Computed values

formula & symmetry & system & theory & result & experiment \\
\hline
rhombohedral Sb & R-3m & -1% biaxial strain in the (10-10) plane & PBEsol & E$_{strain}$ 1.269 meV/atom; average in-plane stress (tensile positive) -0.670 GPa & - \\
cubic BAs & F-43m & +2.4% biaxial strain in the (001) plane & PBEsol & compression modulus 122 GPa & unstrained BAs (zinc blende, F-43m): bulk modulus = 148 GPa \\
α-LiFeO2-type lithium indium oxide & - & biaxial ε$_∥$ = +1%, (001) plane & PET-OMAD-S (machine-learned potential) & atomic volume 11 Å3/atom & - \\
B2 ZrRu & - & - & PBEsol & atomic volume 17 Å3/atom & volume = 17.16 Å³/atom (diffraction) \\
rock-salt titanium mononitride & Fm$\bar{3}$m, #225 & under uniaxial strain of +1.2% in the [001] direction & PBE & atomic volume 10 Å3/atom & unstrained TiN (Fm-3m): volume = 9.51 Å³/atom (diffraction) \\
rock-salt calcium sulphide & Fm$\bar{3}$m, #225 & biaxial ε$_∥$ = +0.75%, (001) plane & GW (G₀W₀@PBE) & calculated electronic band gap 4.1 eV & unstrained CaS (Fm-3m): band gap = 4.5 eV \\
Mg$_2$AgRh & Fm$\bar{3}$m, #225 & - & LDA & atomic volume 15 Å3/atom & - \\
Ta$_2$VN$_3$ & P$\bar{6}$, #174 & - & PBEsol & density 12.00 g/cm^3; mean nearest-neighbour distance 2.044 angstrom; length of lattice vector a 5.079 angstrom; lattice constant c 2.818 angstrom; average distance from the V site to its 6 nearest neighbors 2.074 angstrom & - \\